Computed values

Within PET-MAD-S 1.6 (machine-learned potential), Hf2GaSb3 (P-4m2) (external pressure of 1.5 GPa) is found to have a cell volume per atom of 21.9 A^3/atom. In3Al3NP5 (P3m1) was studied in rMS-RPBEl, where its cell volume per atom equals 21.7 A^3/atom. Within r²SCAN, Ga7PAs6 (I-4m2) is found to have a cell volume per atom of 22.4 A^3/atom. Rb2NaInCl4 (P2/m) was studied in PET-MAD-S 1.6 (machine-learned potential), where its cell volume per atom equals 31.5 A^3/atom. TiIrRuCu (Pmmm) was studied in vdW-DF-C09, where its cell volume per atom equals 13.4 A^3/atom. NiAlP (F-43m) was studied in r2SCAN-L, where its cell volume per atom equals 13.5 A^3/atom. Within HSE, La6IrO12 (R-3) (+2.4% uniaxial strain along [0001]) is found to have a cell volume per atom of 16.1 A^3/atom. Experiment gives unstrained SiC (P3m1) a volume of 10.34 Å³/atom (diffraction). Within PET-OMat-S (machine-learned potential), 33R-carborundum (R3m) (under biaxial strain of +3% in the (0001) plane) is found to have a cell volume per atom of 11.1 A^3/atom. ordered PbS0.75Te0.25 (R3m) was studied in HSE, where its cell volume per atom equals 34.3 A^3/atom. As measured, unstrained CaO (Fm-3m) has a volume of 13.94 Å³/atom (298 K, diffraction). Within AM05, lime (CaO) (under biaxial strain of -1% in the (111) plane) is found to have a cell volume per atom of 13.4 A^3/atom. In the lab, unstrained TiS3 (P21/m) shows a volume of 18.12 Å³/atom (293 K, diffraction). Within r2SCAN+D3(BJ), TiS3 (Cmcm) (+0.75% biaxial strain in the (010) plane) is found to have a cell volume per atom of 18.9 A^3/atom. Within r²SCAN, KNaYScSe4 (P2/m) is found to have a cell volume per atom of 26.4 A^3/atom. Within r²SCAN, Ba3Be3AsP2H3 (R3) is found to have a cell volume per atom of 17.8 A^3/atom. Experiment gives TiB2 (P6/mmm) a volume of 8.59 Å³/atom (diffraction). Within TM, AlB2-type TiB2 (P6/mmm) is found to have a cell volume per atom of 8.4 A^3/atom. Experiment gives unstrained VNi2 (Immm) a volume of 11.57 Å³/atom (diffraction). Pt2Mo-type VNi2 (Immm) (+2% uniaxial strain along [001]) was studied in PET-OMAD-S (machine-learned potential), where its cell volume per atom equals 11.1 A^3/atom. Measurements on Ag2Te (P21/c) find a volume of 22.58 Å³/atom (295 K, diffraction). disilver telluride (P2_12_12_1) was studied in r2SCAN+D3(BJ)-ATM, where its cell volume per atom equals 22.8 A^3/atom. hydrogen (Pa-3) (external pressure of 3 GPa) was studied in r2SCAN+D3(BJ) (remark: doubtful: two programs disagree under rVV10), where its cell volume per atom equals 6.8 A^3/atom. TiVC (P2_1/m) was studied in PET-OMat-S (machine-learned potential), where its cell volume per atom equals 12.0 A^3/atom. Co3Ni (Pm-3m) was studied in HSEsol, where its cell volume per atom equals 10.6 A^3/atom. Within r2SCAN+D3(BJ), SnZrI6 (R-3) is found to have a cell volume per atom of 39.8 A^3/atom. Within rMS-RPBEl, VPd (P4/mmm) is found to have a cell volume per atom of 13.9 A^3/atom. As measured, unstrained MgTa2O6 (P42/mnm) has a volume of 11.38 Å³/atom (diffraction). magnesium ditantalate (P4_2/mnm) (+1.6% uniaxial strain parallel to [110]) was studied in GGA-PBEsol, where its cell volume per atom equals 11.5 A^3/atom. InAl3P2Sb2 (Cmm2) was studied in r²SCAN, where its cell volume per atom equals 25.9 A^3/atom. Within PET-OMat-S (machine-learned potential), BeZnS2 (P-4m2) (external pressure of 6 GPa) is found to have a cell volume per atom of 16.1 A^3/atom. Within GGA-PBEsol, SnGeSiO6 (P312) (under biaxial strain of -4.5% in the (0001) plane) is found to have a cell volume per atom of 9.2 A^3/atom. Experiment gives Ba2MnO3 (Cc) a volume of 17.88 Å³/atom (diffraction). Ba2MnO3 (Immm) was studied in HSEsol, where its cell volume per atom equals 16.5 A^3/atom. ScZrRuCo (P4mm) (under biaxial strain of -1.2% in the (100) plane) was studied in PET-OMat-S (machine-learned potential), where its cell volume per atom equals 16.2 A^3/atom. La2RhSe (P4/mmm) was studied in r²SCAN, where its cell volume per atom equals 27.4 A^3/atom. Within DFT-LDA, CsKSe (F-43m) is found to have a cell volume per atom of 40.3 A^3/atom. Within vdW-DF2, Ni5InP (P4/mmm) is found to have a cell volume per atom of 13.6 A^3/atom. BaCa2O3 (Immm) was studied in Hartree-Fock+SOC, where its cell volume per atom equals 17.1 A^3/atom. Hf2NiGa3 (R-3m) was studied in r²SCAN, where its cell volume per atom equals 15.7 A^3/atom.